Within rev-vdW-DF2, ordered PbSe0.25Te0.75 (R-3m, no. 166) (-1.5% [11-20] uniaxial strain) is found to have an energy relative to the unstrained cell of 1.131 meV/atom and a uniaxial stress, positive in tension of -0.705 GPa. Within PBEsol, orthorhombic ZnGeN2 (Pna21) (+3% biaxial strain in the (001) plane) is found to have an energy relative to the unstrained cell of 22.27 meV/atom. daubréelite (FeCr2S4) was studied in HSE06, where its largest spin moment on one atom equals 3.423 μB. In experiments on it, the ordered moment is 4.2 μB (powder, for Fe, neutron diffraction). Cs2PbSnCl6 (P4/mmm, no. 123) was studied in PBE, where its formation energy equals -1.54 eV/atom. θ-Ni2Si (P63/mmc, no. 194) (at 10 gigapascals) was studied in GFN1-xTB (tight binding), where its volume equals 11.4 Å³/atom. Measurements on Ni2Si (P63/mmc) at ambient pressure find a volume of 10.22 Å³/atom (diffraction). ordered Zr0.5Hf0.5N (P4/mmm, no. 123) (lattice parameters set to ZrTiN2 values) was studied in PBEsol, where its density of states within about 0.2 eV of the Fermi level equals 0.280 states/eV per atom, its mean Fermi velocity equals 10.84 10⁵ m/s, its shear modulus (Hill average) equals 200.8 GPa, its Young's modulus (Hill average) equals 513.2 GPa, its elastic constant C11 equals 636.2 GPa and its elastic constant C12 equals 352.1 GPa. NaBa2Ni3O6 (Fmmm, no. 69) was studied in PBE+U, where its lattice constant a equals 8.338 Å, its lattice constant b equals 11.29 Å and its lattice constant c equals 14.54 Å. In experiments on it, a = 8.31, b = 11.22, c = 14.397 Å (diffraction, on the paper's own axes). Mg2PI (R3m, no. 160) (lattice parameters set to Mg2PBr values) was studied in PBE+D3(BJ), where its elastic constant C33 equals 61.83 GPa and its elastic constant C44 equals 8.85 GPa.